CaSb2O6 (P63/mcm) by r2SCAN meta-GGA -> mass density 5.14 g/cc, ΔE vs. competing phases 18 meV atom⁻¹, cohesion energy 4.74 eV atom⁻¹
BaBiO2Br (P4/mmm) by r²SCAN+rVV10 -> mass density 6.90 g/cc, ΔE vs. competing phases 134 meV atom⁻¹, cohesion energy 4.45 eV atom⁻¹
LiMgH3 (R3c), ion: Mg, by: vacancy, directions: 1 by r²SCAN (on a learned potential's structures, which DFT didn't relax again where its forces were small, with any size correction from that potential's own relaxations) -> Mg migration energy Em (vacancy mechanism) 1.20 eV
Ti3SnC (Pm-3m) by r2SCAN meta-GGA -> formation energy from the elements -0.64 eV atom⁻¹
cubic double perovskite Sr2CaWO6 by r2SCAN meta-GGA -> mass density 5.83 g/cc, cohesion energy 6.06 eV atom⁻¹
Li3SbO4 (C2/c) by HSE06 hybrid DFT -> calculated Eg 4.82 eV
BiScO2Br2 (P4mm) by r²SCAN+rVV10 -> mean atomic volume 19.6 A^3/atom
MgP4 (P21/c) by HSEsol -> mean atomic volume 19.2 A^3/atom [expt.: volume = 19.46 Å³/atom (diffraction)]
Ba2TiReO6 (Fm-3m), transition: Néel by r²SCAN fit to orders, Monte Carlo -> Néel point from a spin-model fit to magnetic orders 139 K
BaSbAs (Cmcm) by r²SCAN+rVV10 -> mass density 5.83 g/cc, ΔE vs. competing phases 15 meV atom⁻¹, cohesion energy 3.64 eV atom⁻¹, total density of states (TDOS) at EF 0.34 per eV per atom
aragonite-type BaCO3 by DFT (PBE) -> mass density 4.16 g/cc, cohesion energy 6.11 eV atom⁻¹ [expt.: density = 4.308 g/cm³ (witherite, calculated from unit cell)]
KFeZnP2 (Cccm) by r²SCAN linear response -> spin-wave bandwidth (linear response) 308 meV, paramagnetic Curie temperature θp from linear-response theory -2364 K, spin-wave velocity vsw from linear-response theory 133.3 km/s
LiBa4Sb3O12 (Im-3m) by r2SCAN meta-GGA -> mass density 6.61 g/cc, ΔE vs. competing phases -51 meV atom⁻¹, cohesion energy 4.95 eV atom⁻¹
Pr8Si4O17N2 (P1) by r2SCAN meta-GGA -> formation energy from the elements -3.21 eV atom⁻¹
KMn3AsSe2 (Immm) by r²SCAN+rVV10 -> mean atomic volume 25.2 A^3/atom
Sc6NpO12 (R-3) by r2SCAN meta-GGA -> mass density 5.17 g/cc, ΔE vs. competing phases -1 meV atom⁻¹, cohesion energy 6.99 eV atom⁻¹